First-principles data

ScZrZn2 [Fm-3m] | HSE06 hybrid DFT | elastic constant C44 84.65 GPa | Poisson's ratio (Hill average) 0.261 | longitudinal speed of sound in a polycrystal 5.268 km/s | transverse speed of sound in a polycrystal 2.998 km/s | elastic Debye temperature 374.3 K
W3Ta2Ti [P4/mmm] | EAM (force field) | elastic constant C44 120.7 GPa | Poisson's ratio (Hill average) 0.306 | longitudinal speed of sound in a polycrystal 4.770 km/s | transverse speed of sound in a polycrystal 2.520 km/s | elastic Debye temperature 327.9 K
InZnRh2 [P4/mmm] | PET-MAD-S 1.6 (machine-learned potential) | elastic constant C44 90.10 GPa | Poisson's ratio (Hill average) 0.280 | longitudinal speed of sound in a polycrystal 5.011 km/s | transverse speed of sound in a polycrystal 2.769 km/s | elastic Debye temperature 373.6 K
Sr3S2Te [P-3m1] | PET-OMAD-S (machine-learned potential) | elastic constant C44 37.01 GPa | Poisson's ratio (Hill average) 0.238 | longitudinal speed of sound in a polycrystal 4.403 km/s | transverse speed of sound in a polycrystal 2.580 km/s | elastic Debye temperature 275.9 K
BeCd3Te4 [I-42m] | PET-OMAD-S (machine-learned potential) | elastic constant C44 24.16 GPa | Poisson's ratio (Hill average) 0.321 | longitudinal speed of sound in a polycrystal 3.394 km/s | transverse speed of sound in a polycrystal 1.741 km/s | elastic Debye temperature 185.5 K
SnZrS2Se2 [P-3m1] | rVV10 | elastic constant C44 10.78 GPa | Poisson's ratio (Hill average) 0.255
Hg3BeTe4 [P3m1] | DFT (PBEsol) | elastic constant C44 14.18 GPa | Poisson's ratio (Hill average) 0.342 | longitudinal speed of sound in a polycrystal 2.953 km/s | transverse speed of sound in a polycrystal 1.446 km/s | elastic Debye temperature 153.4 K
SnAuPdSc [F-43m] | HSE06 hybrid DFT | elastic constant C44 58.36 GPa | Poisson's ratio (Hill average) 0.418
gray As [R-3m] | PET-OMAD-S (machine-learned potential) | elastic constant C44 48.04 GPa | Poisson's ratio (Hill average) 0.221 | longitudinal speed of sound in a polycrystal 4.106 km/s | transverse speed of sound in a polycrystal 2.456 km/s | elastic Debye temperature 294.6 K [measured: C44 22.5 GPa (single crystal, ultrasonic pulse echo), Debye temperature 282 K (compiled low-temperature limit)]
YCd2BiO6 [R3] | SevenNet-0 (machine-learned potential) | elastic constant C44 50.51 GPa | Poisson's ratio (Hill average) 0.334 | longitudinal speed of sound in a polycrystal 5.119 km/s | transverse speed of sound in a polycrystal 2.553 km/s | elastic Debye temperature 349.6 K
Sn6SiC [P3m1] | PET-OMAD-S (machine-learned potential) | elastic constant C44 9.77 GPa | Poisson's ratio (Hill average) 0.370 | Vickers hardness (empirical estimate) 2.252 GPa | longitudinal speed of sound in a polycrystal 3.579 km/s | transverse speed of sound in a polycrystal 1.623 km/s | elastic Debye temperature 180.3 K
potassium indium tungstate [P-3m1] | PET-OMat-S (machine-learned potential) | elastic constant C44 13.03 GPa | highest zone-centre vibration of the computed cell 952.2 cm⁻¹ | Poisson's ratio (Hill average) 0.261 | longitudinal speed of sound in a polycrystal 3.370 km/s | transverse speed of sound in a polycrystal 1.916 km/s | elastic Debye temperature 237.4 K
In3AgAs2Te2 [P-4m2] | r2SCAN meta-GGA | elastic constant C44 23.98 GPa | Poisson's ratio (Hill average) 0.326 | longitudinal speed of sound in a polycrystal 3.606 km/s | transverse speed of sound in a polycrystal 1.833 km/s | elastic Debye temperature 194.3 K
NbRuNiAl [F-43m] | DFT (PBEsol) | elastic constant C44 94.94 GPa | Poisson's ratio (Hill average) 0.422
MgPd2Pt [P4/mmm] | PET-OMAD-S (machine-learned potential) | elastic constant C44 97.72 GPa | Poisson's ratio (Hill average) 0.342 | longitudinal speed of sound in a polycrystal 4.564 km/s | transverse speed of sound in a polycrystal 2.239 km/s | elastic Debye temperature 304.3 K
Sn2SiGe2 [R3m] | PET-OMat-S (machine-learned potential) | elastic constant C44 27.76 GPa | highest zone-centre vibration of the computed cell 358.1 cm⁻¹ | energy of mixing from Sn2Si3 and Sn2Ge3 in the R3m structure 5.405 meV/atom | Poisson's ratio (Hill average) 0.237 | Vickers hardness (empirical estimate) 4.722 GPa | longitudinal speed of sound in a polycrystal 4.306 km/s
Mo2ScB6 [P6/mmm] | PET-OMat-S (machine-learned potential) | elastic constant C44 195.1 GPa | Poisson's ratio (Hill average) 0.216 | longitudinal speed of sound in a polycrystal 8.796 km/s | transverse speed of sound in a polycrystal 5.291 km/s | elastic Debye temperature 835.8 K
B2 GaCo, at 6 GPa | r2SCAN meta-GGA | elastic constant C44 140.6 GPa | Poisson's ratio (Hill average) 0.322 | longitudinal speed of sound in a polycrystal 6.076 km/s | transverse speed of sound in a polycrystal 3.111 km/s | elastic Debye temperature 463.9 K
PtCo2Ti [P4/mmm] | DFT (PBEsol) | elastic constant C44 174.2 GPa | Poisson's ratio (Hill average) 0.183 | longitudinal speed of sound in a polycrystal 5.255 km/s | transverse speed of sound in a polycrystal 3.273 km/s | elastic Debye temperature 464.0 K
Al2TaTi3N2 [P3m1] | PET-MAD-S 1.6 (machine-learned potential) | elastic constant C44 136.7 GPa | Poisson's ratio (Hill average) 0.190 | longitudinal speed of sound in a polycrystal 6.908 km/s | transverse speed of sound in a polycrystal 4.273 km/s | elastic Debye temperature 591.9 K
SnCrO2 [P63/mmc] | PET-OMat-S (machine-learned potential) | elastic constant C44 26.84 GPa | Poisson's ratio (Hill average) 0.315 | longitudinal speed of sound in a polycrystal 5.816 km/s | transverse speed of sound in a polycrystal 3.021 km/s | elastic Debye temperature 418.2 K
InHgPSe [R3m] | PET-MAD-S 1.6 (machine-learned potential) | elastic constant C44 19.01 GPa | Poisson's ratio (Hill average) 0.327 | longitudinal speed of sound in a polycrystal 3.665 km/s | transverse speed of sound in a polycrystal 1.857 km/s | elastic Debye temperature 205.7 K
CoIrSrB2 [I-4m2] | MACE-MPA-0 (machine-learned potential) | elastic constant C44 25.32 GPa | Poisson's ratio (Hill average) 0.258 | longitudinal speed of sound in a polycrystal 4.411 km/s | transverse speed of sound in a polycrystal 2.520 km/s | elastic Debye temperature 334.9 K
LaCa2Ba [P4/mmm] | PET-OMAD-S (machine-learned potential) | elastic constant C44 19.86 GPa | Poisson's ratio (Hill average) 0.170 | longitudinal speed of sound in a polycrystal 3.179 km/s | transverse speed of sound in a polycrystal 2.006 km/s | elastic Debye temperature 187.8 K